| Compound | Space group | lab value | Method | Result |
|---|---|---|---|---|
| cubic FeRhTe | F-43m | - | r2SCAN | calculated direct band gap 0.08 eV |
| tetragonal KRh2As2 | I4/mmm | - | r2SCAN | net spin moment 0.00 μ_B/atom |
| orthorhombic TaB | Cmcm | density 14.19 g/cm³ (orthorhombic, theoretical density) | PBE | ρ 14.02 g/cm3; cohesion energy 8.01 eV/atom; density of states at the Fermi level 0.22 per eV per atom |
| orthorhombic Na2In2GeS6 | Fdd2 | Na2In2GeS6 (Cc): band gap 3.17 eV (powder, 298 K, UV-vis diffuse reflectance) | r2SCAN+rVV10 | calculated electronic band gap 2.79 eV |
| YPaO4 | P4/mmm | - | r2SCAN | formation energy per atom -4.02 eV/atom |
| hexagonal Mn3Ni6Ge4 | P6/mmm | - | r2SCAN | atomic volume 13.2 Å^3/atom |
| Rb3Au3Sb2 | R-3m | - | r2SCAN | formation energy per atom -0.55 eV/atom |
| orthorhombic UNb2B4 | Immm | - | PBEsol | net spin moment 0.00 μ_B/atom |
| orthorhombic Be3WN4 | Pmn21 | - | HSE06 | calculated direct band gap 4.48 eV |
| monoclinic CsAgPdTe2 | P2/m | - | r2SCAN | net spin moment 0.00 μ_B/atom |
| tetragonal Ba2ZrMoO6 | P42/mmc | - | r2SCAN+U | maximum local moment m_max 1.14 μB; net magnetization 0.00 T; energetic preference for ferromagnetism over the lowest-lying alternative ordering -19 meV per magnetic atom |
| Cs4Pu3O12 | Immm | - | PET-OMat, harmonic, on a structure that the potential relaxed and DFT didn't | lowest zone-center optical phonon frequency (MLIP, imaginary shown as negative) 37 cm-1; highest Γ-point phonon frequency without LO-TO splitting (machine-learning potential) 777 cm-1; lowest cell-doubling zone-boundary phonon frequency (MLIP, imaginary modes shown as negative) -152 cm-1; frequency of the most unstable phonon mode with a machine-learned interatomic potential (negative, or 0 if all modes are stable) -152 cm-1; highest phonon frequency from a machine-learned interatomic potential 805 cm-1 |